Rb6Zr3S2F16 [P1], middle pair; r2SCANh (remark: doubtful: it includes the strain energy of another functional's geometry); pair interaction energy (negative = attractive) -2.884 eV
Pd5Sr2P2 [P4/mmm], neutral Sr vacancy (16-fold site), 36-atom cell; HSE06 hybrid DFT; near-Fermi-level density of states (DOS, window half-width ≈ 0.4 eV) 0.338 states/eV per atom
SnScTe [P4/nmm]; DFT-LDA; formation energy -0.87 eV/atom
BaFeCoP2 [I-4m2], (100) surface, 3.7 Å film; r2SCAN meta-GGA; magnetization M 0.81 μ_B/atom
Al2V3C [P4_132]; HISS; near-Fermi-level density of states (DOS, window half-width ≈ 0.4 eV) 0.332 states/eV per atom
PtIr2Zr [P4/mmm], neutral Pt vacancy, 32-atom cell; GGA-PBEsol; near-Fermi-level density of states (DOS, window half-width ≈ 0.4 eV) 0.612 states/eV per atom
AlGa2InSb4 [C2], Cd at the In position, 1 in 6; mBEEF; calculated electronic gap between occupied and empty levels 0.000 eV
Pb4Sn3S5Se2 [Cm], neutral S-on-Pb antisite (site 1 of 4), 42-atom cell; r2SCAN meta-GGA; mean radial displacement of the defect's first coordination shell (positive outward) 0.255 Å; largest host-atom relaxation distance 0.763 Å
NiNb8 [I4/mmm]; r2SCAN+rVV10; calculated E_gap 0.00 eV
Cd3Ag2Au4 [C2/m]; GGA-PBEsol; formation energy -0.14 eV/atom
GaBiO3 [P2_1/c]; HISS+SOC; conduction-band effective mass 1.22 m_e
YRhH6 [R-3m]; HSE06 hybrid DFT; calculated width of the largest electronic gap close to E_F 1.828 eV; calculated electronic gap between occupied and empty levels 1.828 eV
Sn2Ta(0001) surface [P6_222], 7.4 Å film; GGA-PBEsol; WF 4.26 eV
VW [P4/nmm], (110) surface, 8.7 Å film; GGA-PBEsol; WF 4.90 eV
Li4Cs2AsSb [Pmm2], Pt at the Li position (next to 1 As, 3 Li and 2 Sb), 1 in 16; optB88-vdW (remark: doubtful); total magnetic moment per cell 0.496 Bohr magnetons; maximum spin magnetic moment on a single atom 0.132 Bohr magnetons
USb [Pm-3m]; r2SCAN meta-GGA; volume 26.5 Å³/atom [expt.: USb (Fm-3m): volume = 29.45 Å³/atom (diffraction)]
La2STe2 [Cmc21], (110) surface, 8.7 Å film; HSE06 hybrid DFT; VBM depth below vacuum 5.37 eV
AlInS3 [Cmc2_1], 2D sheet, 2 layers; r2SCAN+rVV10; electron affinity χ 4.52 eV
CaZn2Sn2 [I4/mmm]; PET-OMAD-S (machine-learned potential) (remark: without LO-TO splitting); top zone-centre optical mode 248 1/cm
ULi2Br6(110) surface [C2/m], 11.3 Å film; HISS; maximum spin magnetic moment on a single atom 1.904 Bohr magnetons
Sr2MnNi3Ge4 [C222], Zn substituting for Ni (5-fold site), 1 in 9; r2SCAN meta-GGA; a-axis length 5.971 Å; lattice constant b 5.982 Å; cell parameter along the c axis 10.18 Å; average distance from the dopant site to its 5 nearest neighbors 2.608 Å; per-atom volume change ΔV/V_0 1.525 %
SnCd2Ag2Au4 [C2/m]; PET-OMat-S (machine-learned potential) (remark: doubtful: the cell and its end members may not have kept one structure); ΔE_mix vs. C2/m Au4Ag2Cd3 and C2/m Au4Ag2Sn3 4.545 meV atom⁻¹
La2GaAl5 [Amm2], (010) surface, 13.2 Å film; r2SCAN+SOC; WF 3.43 eV
Zn2PdCo(110) surface [P4/mmm], 6.2 Å film; GGA-PBEsol; WF 4.83 eV